First-principles data

In the lab, unstrained SrAu5 (P6/mmm) shows a = 5.627, c = 4.616 Å (diffraction). At the DFT-PBE level, SrAu5 (space group P6/mmm) (+1.5% uniaxial strain along [0001]) shows a cell parameter a of 5.662 Å, a unit cell dimension c of 4.751 Å, a calculated density of 13.50 g/cc, an average nearest-neighbor distance ⟨d_NN⟩ of 2.921 Å, a shortest Sr–neighbor distance in the first coordination shell of 3.269 Å and a maximum first-shell Sr–neighbour separation r_max of 3.695 Å.
At the DFT (LDA) level, a two-dimensional crystal of VWMoS6 shows an E_form of -1.02 eV per atom.
According to DFT-r2SCAN, TaWO4 (space group Cmmm) (remark: doubtful) has an electronic DOS in a window of about ±0.2 eV centered on the Fermi energy of 0.439 states/eV per atom.
When GeO2 (rutile, P42/mnm) at ambient pressure is measured, the band gap is 4.68 eV (10 K, optical absorption). According to GW (G₀W₀@PBE), rutile GeO2 (space group P42/mnm) (P = 8 GPa) has a calculated bandgap of 4.57 eV.
According to DFT-r2SCAN, a two-dimensional crystal of HSnPO3 (+2.25% in-plane uniaxial strain perpendicular to the shortest lattice vector, other dimensions fixed) has a directionally averaged hole effective mass (harmonic mean) of 1.946 m_e, an energy relative to the unstrained structure of 0.065 meV/atom and a uniaxial stress (tension positive) of 0.294 N/m.
When unstrained Ga2O3 (C2/m) is measured, the volume is 10.44 Å³/atom (273 K, diffraction). According to GFN1-xTB (tight binding), α-Ga2O3 (space group R-3c) (-0.5% biaxial strain parallel to (0001)) has a volume per atom of 10.4 Å3/atom.
At the GFN1-xTB (tight binding) level, InGaAlP3 (space group P3m1) (remark: without LO-TO splitting) shows a maximum zone-center phonon frequency (no LO-TO splitting) of 379 cm⁻¹.
At the DFT-r2SCAN level, Au3CuSn4 (space group C2/m) (+2% (001) biaxial strain, out-of-plane dimension fixed) shows an electronic DOS in a window of about ±0.2 eV centered on the Fermi energy of 0.331 states/eV per atom, an energy relative to the unstrained structure of 9.317 meV/atom and an average in-plane normal stress (+ tensile, − compressive) of 3.419 GPa.
According to DFT-PBEsol, ordered Mg0.5Zn0.5S0.5Se0.5 (space group P3m1) has a lowest zone-center optical phonon frequency (negative if imaginary) of 68.70 cm⁻¹.
At the optB88-vdW level, a two-dimensional crystal of ScSbSeTe2 (biaxial in-plane strain ε = +2.4%) (remark: doubtful) shows a VBM depth below vacuum of 5.79 eV.
At the SevenNet-l3i5 (machine-learned potential) level, GaAl2BN4 (space group Cm) (remark: without LO-TO splitting) shows a maximum zone-center phonon frequency (no LO-TO splitting) of 830 cm⁻¹.
According to SevenNet-l3i5 (machine-learned potential), ZnSiN2 (space group R-3m) has a volume per atom of 8.9 Å3/atom.